Experimentally, FePO4 (Pnma) has an ordered moment of 4.15 μB (for Fe, at 2 K, by neutron diffraction, on a powder).
Task: estimate the GGA-PBE result for rodolicoite (FePO4).
Answer: largest local moment 3.60 μ_B, Js 0.00 T and energy by which FM order is favored over the best competing order -49.4 meV per magnetic atom